Simulation summary

AM05 gives the (11-20) surface of wurtzite AlN (space group P63mc) (9.4 Å film) a theoretical band-gap energy of 3.14 eV. Measurements on bulk AlN (wurtzite, P63mc) find a band gap of 6.2 eV (298 K).

LDA predicts that Si4Ge2CSn (space group P3m1) has a theoretical band-gap energy of 0.00 eV.

HSE06@PBE predicts that the (100) surface of SnSi2Ge3 (space group Pmn21) (4.1 Å film, hydrogen-capped) has a theoretical band-gap energy of 2.62 eV.

GGA-PBE predicts that a (100) slab of Ni₂AlBi (space group Pmn2₁, orthorhombic) (5.9 Å thin film) has a theoretical band-gap energy of 0.00 eV.

GGA-PBEsol gives the (100) surface of CrB-type CaSi (space group Cmcm) (4.5 Å film) a theoretical band-gap energy of 0.00 eV.

HSE06@PBE gives a (110) slab of Cs₂BrI (space group P4/mmm, tetragonal) (12.4 Å thin film) a theoretical band-gap energy of 4.58 eV.

GGA-PBE predicts that the (11-20) surface of Si2CGe (space group P3m1) (6.9 Å film) (remark: doubtful: the gap is so narrow that the bands may be crossed or inverted) has a theoretical band-gap energy of 0.11 eV.

SCC-DFTB (tight binding) predicts that a (110) slab of beta-tin Si (11.9 Å thin film) has a theoretical band-gap energy of 0.00 eV. In experiments on bulk Si (diamond structure, Fd-3m), the band gap is 1.1 eV (0 K).

GGA-PBE predicts that a (010) slab of ZrTiO₄ (space group Pc, monoclinic) (9.9 Å thin film) has a theoretical band-gap energy of 3.49 eV. Measurements on bulk ZrTiO4 (alloy, Pbcn) find a band gap of 3.65 eV (diffuse reflectance at room temperature).

HSE06@PBE predicts that a (0001) slab of corundum-type In₂O₃ (space group R3̄c, rhombohedral) (9.7 Å thin film) has a theoretical band-gap energy of 2.80 eV. In the lab, bulk In2O3 (corundum type, R-3c) shows a band gap of 3.0 eV (approximate).

HSE06@PBE predicts that In₂SeS (space group R3m, rhombohedral) has a theoretical band-gap energy of 1.13 eV.

PBE+D3(BJ) predicts that AuI (space group P42/ncm) has a theoretical band-gap energy of 1.26 eV.

PBE+D3(BJ) predicts that a sheet of BiSb3Te6 (space group Cm) (1 layer) has a theoretical band-gap energy of 0.36 eV. Experimentally, bulk BiSb3Te6 (alloy, R-3m) has a band gap of 0.17 eV (FTIR absorption edge).

r²SCAN gives the (100) surface of SnGeO4 (space group P-421m) (6.9 Å film) a theoretical band-gap energy of 2.36 eV.

HSEsol predicts that a 2D form of 1T-SnSSe (4 ML) (remark: doubtful: the run may have ended in a false, metastable or unconverged electronic or spin state) has a theoretical band-gap energy of 1.23 eV. Experimentally, SnSSe (alloy, P-3m1) has a band gap of 1.59 eV (nanostructure, diffuse reflectance).

PBE+SOC predicts that a film, in (100) orientation, of MgSn (~11 Å thick, indexed on the ordered crystal's axes, outermost Mg replaced by Ca) has a theoretical band-gap energy of 0.00 eV.